Simulation summary

Q: What does DFT (r2SCAN) give for Fe2 Ge2 La1 (I4/mmm)?
A: The lattice parameter a is 4.122 Å, the c-axis lattice parameter is 10.11 Å, the crystal density is 7.657 g/cm3, the mean nearest-neighbour (NN) spacing is 2.510 Å, the d_min(Fe–first shell) is 2.323 Å and the maximum distance from Fe to its first-shell neighbors is 2.323 Å.
In experiments on it, a = 4.11, c = 10.581 Å (CeAl2Ga2 type).

Q: What does MACE-MPA-0 (machine-learned potential) give for Cs4 Cu1 O2 Rb1 Se1 (P4/mmm)?
A: The polycrystalline shear modulus in the Voigt-Reuss-Hill approximation is 7.88 GPa, the Young's modulus (Voigt–Reuss–Hill average) is 20.92 GPa, the elastic constant C11 is 35.92 GPa, the elastic constant C12 is 10.75 GPa, the elastic constant C13 is 11.33 GPa and the elastic constant C33 is 43.72 GPa.

Task: estimate the PET-OMat-S+D3(BJ) (machine-learned potential) result for Al1 Au1 S2 (Ibam).
Answer: K0 32 GPa

Q: What does DFT (r2SCAN) give for As4 Be2 Ca3 Cu2 (P-3m1)?
A: The near-Fermi-level density of states (DOS, window half-width ≈ 0.4 eV) is 0.117 states/eV per atom.

Task: estimate the vdW-DF-cx result for CaC2-type strontium carbide.
Answer: V/N 18.8 Å³/atom
When it is measured, the volume is 19.09 Å³/atom (diffraction).

Q: What does DFT (r2SCAN) give for Be1 K2 P2 Rb2 (R3m)?
A: The V/N is 34.3 Å³/atom.

Q: What does HISS give for Ge3 Se1 Sn2 Te4 (Imm2) (remark: doubtful: the gap is so narrow that the bands may be inverted)?
A: The electron band mass is 0.18 mₑ.

Q: What does PET-OMat-S (machine-learned potential) give for Al1 Ga2 N5 Sc2 (R3m) (remark: without LO-TO splitting)?
A: The highest-frequency Γ mode without LO–TO splitting is 727 cm^-1.

Q: What does DFT (PBEsol) give for Cd3 S3 Se1 Zn1 (P3m1)?
A: The V/N is 24.1 Å³/atom.

Q: What does PET-MAD-S 1.6 (machine-learned potential) give for C3 Lu2 N6 (R32) (ε_biax = +0.75% in the (10-10) plane)?
A: The strain energy is 0.897 meV per atom and the direction-averaged in-plane stress σip (positive for tension) is 1.142 GPa.

Task: estimate the hybrid DFT (HSE06) result for Al2 Ga1 N2 Sb1 (Cm).
Answer: near-Fermi-level density of states (DOS, window half-width ≈ 0.2 eV) 0.122 states/eV per atom

Task: estimate the hybrid DFT (HSE06) result for Ag1 Al1 (Amm2).
Answer: computed VBM–CBM gap 0.00 eV

Q: What does MACE-MPA-0 (machine-learned potential) give for Na2ScPS4 (P2/m)?
A: The ΔHf is -1.04 eV atom⁻¹.

Q: What does DD-r2SCANH give for lutetium tantalate (I41/a)?
A: The computed VBM–CBM gap is 6.95 eV.

Q: What does r2SCAN+D3(BJ) give for copper selenite (P-1) (under 4 GPa pressure) (remark: not the ground state)?
A: The total magnetic moment per atom is 0.20 μ_B/atom.
Experiment gives CuSeO3 (Pnma) at ambient pressure a saturation moment per atom of 0.16 μB (powder, SQUID magnetometry in 1 T).

Task: estimate the rVV10 result for PbSO (P21212).
Answer: min. optical phonon freq. at Γ (imag. as negative) 21.72 cm^-1

Q: What does DFT-LDA give for Ta3In (Pm-3n) (remark: doubtful: it includes the strain energy of another functional's geometry)?
A: The relative energy vs. the P4/mmm polymorph is 80.49 meV per atom.

Task: estimate the MACE-MPA-0 (machine-learned potential) result for TiO2-II (Pbcn).
Answer: V/N 10.6 Å³/atom
As measured, TiO2 (P42/mnm) has a volume of 10.38 Å³/atom (diffraction).

Task: estimate the DFT (r2SCAN) result for Cr2 Fe1 Ir9 (P-3m1) (remark: doubtful: two programs disagree under PBEsol).
Answer: near-Fermi-level density of states (DOS, window half-width ≈ 0.4 eV) 0.770 states/eV per atom

Task: estimate the PET-OMAD-S (machine-learned potential) result for Ba2 Cu1 Ir1 (R3m) (ε_biax = -0.75% in the (0001) plane) (remark: without LO-TO splitting).
Answer: highest-frequency Γ mode without LO–TO splitting 203 cm^-1

Task: estimate the SCAN result for Ba1 Pt1 Zn1 (P63/mmc) (remark: doubtful).
Answer: near-Fermi-level density of states (DOS, window half-width ≈ 0.2 eV) 0.457 states/eV per atom

Q: What does optB88-vdW give for As1 Ca1 Ge1 Ru2 (I4mm)?
A: The K0 is 104 GPa.

Task: estimate the HISS result for Hg4 Mg1 Se1 Te4 (Imm2).
Answer: computed VBM–CBM gap 0.65 eV

Q: What does DFT (r2SCAN) give for Hg3 Te5 Zn2 (I-4m2) (-1.2% strain applied along the [001] axis)?
A: The V/N is 32.5 Å³/atom.